DFT results

| crystal | symmetry | system | theory | remark | calculated maximum gap around the Fermi energy [eV] | calculated occupied-unoccupied gap [eV] | expt. |
|---|---|---|---|---|---|---|---|
| Ag3SbS2Se2 | No. 5 | - | r2SCAN | - | 0.805 | 0.296 | - |
| beta-magnesium molybdate | - | - | RS-DDH | - | 6.753 | 6.753 | band gap 4.97 eV (single crystal, optical absorption edge) |
| Al2PSb | No. 122 | arsenic incorporated on the antimony sublattice, 1/16 substitution | RS-DDH | - | 1.798 | 1.798 | - |
| FrVN2 | Fd-3m | - | DD-PBE0 | - | 0.941 | 0.941 | - |
| K5CoSeO2 | P4/mmm | - | r2SCAN+rVV10 | - | 0.890 | 0.689 | - |
| Cs2CdNiF6 | No. 225 | neutral cesium vacancy, 30 atoms/cell | DD-r2SCANH | not the ground state; doubtful: the run may have ended in a false, metastable or unconverged electronic or spin state | 5.076 | 0.000 | - |
| beta-TaNO | P21/c | Te substituting for Ta, 6.25% Te | r2SCAN | - | 1.294 | 0.000 | undoped TaNO (P21/c): band gap 2.5 eV |
| ramsdellite-type titanium(IV) oxide | - | manganese incorporated on the titanium sublattice, 1/16 substitution | PBEsol | - | 1.987 | 1.987 | undoped TiO2 (anatase, I41/amd): band gap 3.28 eV (commercial powder, 9 m2/g) |
| Sn4GeSe10 | No. 164 | - | HSE06+D3(BJ) | - | 0.781 | 0.781 | - |
| chalcopyrite magnesium germanium diarsenide | - | - | HSEsol | - | 1.527 | 1.527 | - |
| LaTaN2O | No. 26 | phosphorus incorporated on the nitrogen sublattice (4-fold site), 1/16 substitution | HSEsol | - | 1.572 | 1.572 | undoped LaTaN2O (phase not stated): optical gap 2.0 eV (powder, diffuse reflectance onset) |
| ScIn3S6 | P21/m | neutral In vacancy (site 2 of 3), 40-atom cell | BEEF-vdW | - | 1.121 | 0.000 | - |